First-principles data

Compound & Space group & System & Functional & Remark & Result & expt. \\
\hline
Rb2NaAsF6 & Fm-3m & - & HSE06 & - & calculated smallest direct gap 6.082 eV & - \\
SrCa2Ga4 & Immm & +2.4% biaxial strain in the (001) plane & r2SCAN & - & lowest optical phonon at the zone centre (negative if imaginary) 66.91 cm⁻¹ & - \\
LiBO2 & I-42d & - & WC & - & volume 7.3 Å³ per atom & LiBO2 (P21/c): volume 9.26 Å³/atom (diffraction) \\
Sc$_{4}$As$_{3}$Se & Pm$\bar{3}$m, No. 221 & - & SevenNet-l3i5 (machine-learned potential) & - & energy of formation -1.47 eV per atom & - \\
InGa3P2Sb2 & P3m1 & +3% biaxial strain in the (0001) plane & PBEsol & without LO-TO splitting & top optical phonon 332 cm⁻¹ & - \\
BaAg$_{2}$SnS$_{2}$Se$_{2}$ & C2, No. 5 & - & LAK & doubtful: it includes the strain energy of another functional's geometry & energy of formation -0.93 eV per atom & - \\
Sc$_{3}$AlC & Cmmm, No. 65 & - & HSE06 & - & calculated band gap 0.00 eV & - \\
CdZnAl$_{4}$O$_{8}$ & R3m, No. 160 & - & PBEsol & - & lowest optical phonon at the zone centre (negative if imaginary) 126.2 cm⁻¹; mean electronic relative permittivity 3.713; mean lattice thermal conductivity at 300 K 5.840 W/(m K); lattice thermal conductivity across the c axis at 300 K 5.837 W/(m K); lattice thermal conductivity along the c axis at 300 K 5.848 W/(m K); mean lattice thermal conductivity at 300 K with a single isotope of each element 5.897 W/(m K) & - \\
Ba$_{2}$Rh$_{2}$Zn & R$\bar{3}$m, No. 166 & - & PBEsol & doubtful: the cell's symmetry or starting geometry may have kept it from a lower structure & volume 32.2 Å³ per atom & - \\
Cu3TaS2Te2 & Cmm2 & +3% uniaxial strain along [010], other dimensions held & HSE06 & - & calculated band gap 1.93 eV & - \\
YAuCu & I4mm, No. 107 & - & HSE12s & - & calculated band gap 0.00 eV & - \\
Ti$_{4}$IrAu & P4/mmm, No. 123 & - & MS0 & - & energy of formation -0.62 eV per atom & - \\
In$_{3}$Al$_{2}$As$_{3}$P$_{2}$ & R3m, No. 160 & - & TASK & - & calculated smallest direct gap 1.689 eV & - \\
alpha′-Ag$_{3}$In & Pm$\bar{3}$m, No. 221 & - & LDA & - & lowest optical phonon at the zone centre (negative if imaginary) 100.4 cm⁻¹ & - \\
Al$_{4}$Se$_{3}$S & Cm, No. 8 & - & LDA & doubtful & mean electron mass 0.40 electron masses & - \\
NaAlS$_{2}$ & R$\bar{3}$m, No. 166 & - & vdW-DF2 & - & mean electron mass 0.20 electron masses & - \\